Computed values

We ran r2SCAN+U on MnSbO4 (Cmmm) and found that its K_0 is 161 GPa.
We ran HSE06 hybrid DFT on Bi2ThO4Te (P4/mmm) and found that its magnetic moment is 0.00 μB/atom.
When Li2Ba6NF11 (P-3m1) is calculated with r2SCAN meta-GGA, the cell volume per atom is 19.2 Å3/atom.
We ran r2SCAN meta-GGA on Cd3(SH)S2Cl (C2/c) and found that its cell volume per atom is 24.4 Å3/atom.
We ran r2SCAN+rVV10 on Zr15Ag2Hg2Sb (R-3m) and found that its cell volume per atom is 21.3 Å3/atom.
We ran r2SCAN meta-GGA on the (100) surface of Y5Ni2 (C2/c) (no spin) and found that its work function Φ is 2.87 eV.
We ran r2SCAN+U on Rb3Li3Fe2F12 (Ia-3d) and found that its K_0 is 45 GPa.
When the Sc3Mo4N8 (10-11) surface (P6_3/mmc) is calculated with r2SCAN meta-GGA, the specific surface energy is 1.98 J/m².
We ran HSE06 hybrid DFT on Cd2GeSiN4 (Pc) and found that its cell volume per atom is 12.4 Å3/atom.
We ran r2SCAN+rVV10 on MgInO(PO4) (P-1) and found that its calculated density is 4.57 g/cm^3, its energy relative to competing phases is 11 meV/atom and its cohesive energy is 5.31 eV per atom.
When Cu2Mg7Zn19Te27 (Imm2) is calculated with r2SCAN meta-GGA, the formation energy is -0.64 eV per atom.
We ran r2SCAN meta-GGA on Sc4SiTe4 (I4/m) and found that its magnetic moment is 0.00 μB/atom.
We ran r2SCAN+rVV10 on the CsPa3O2N4 (0001) surface (P-3m1) (remark: may be polar) and found that its specific surface energy is 1.28 J/m².
When a Na self-interstitial in brianite (Na2CaMg(PO4)2) is calculated with r2SCAN meta-GGA, the binding energy of an extra sodium atom to the host lattice is -3.39 eV, the insertion voltage V_ins (one Na atom added) is -3.39 V and the ΔV on adding one Na atom is 41.0 Å3.
We ran r2SCAN meta-GGA on ReIrSi2 (Fm-3m) and found that its cell volume per atom is 12.9 Å3/atom.
When K2Sc6Se6S3 (P2/m) is calculated with r2SCAN meta-GGA, the cell volume per atom is 23.0 Å3/atom.
When CaMg2AsP (P2/c) is calculated with derived from a search for surface states (r2SCAN), the semilocal E_g(surface)/E_g(bulk) is 100 %.
In the lab, Mo2NiB2 (Immm) shows a volume of 10.23 Å³/atom (diffraction). When Mo2NiB2 (Immm) is calculated with r2SCAN meta-GGA, the cell volume per atom is 10.2 Å3/atom.
When La5Ga12 (R-3m) is calculated with r2SCAN+rVV10, the calculated density is 6.44 g/cm^3, the energy relative to competing phases is 66 meV/atom, the cohesive energy is 4.09 eV per atom and the total density of states (TDOS) at E_F is 0.43 per eV per atom.
When the H interstitial in ordered In0.5Ga0.5Te (Pnnm) is calculated with the study of a defect (r2SCAN+rVV10, against HSE06's band edges), the formation energy of the defect with the Fermi level at mid-gap, under growth conditions that favour it is 1.56 eV.
When the Os2FeSb (311) surface (Fm-3m) is calculated with r2SCAN meta-GGA, the specific surface energy is 1.00 J/m².
When Y2In4O9 (P-3c1) is calculated with r2SCAN meta-GGA, the calculated density is 6.27 g/cm^3, the energy relative to competing phases is 42 meV/atom and the cohesive energy is 5.36 eV per atom.
When the (010) surface of Li2MgCdTe2Br2 (Pmc21) is calculated with r2SCAN meta-GGA, the VBM depth below vacuum is 5.33 eV.
When InTaF6 (P2/c) is calculated with r2SCAN meta-GGA, the cell volume per atom is 17.0 Å3/atom.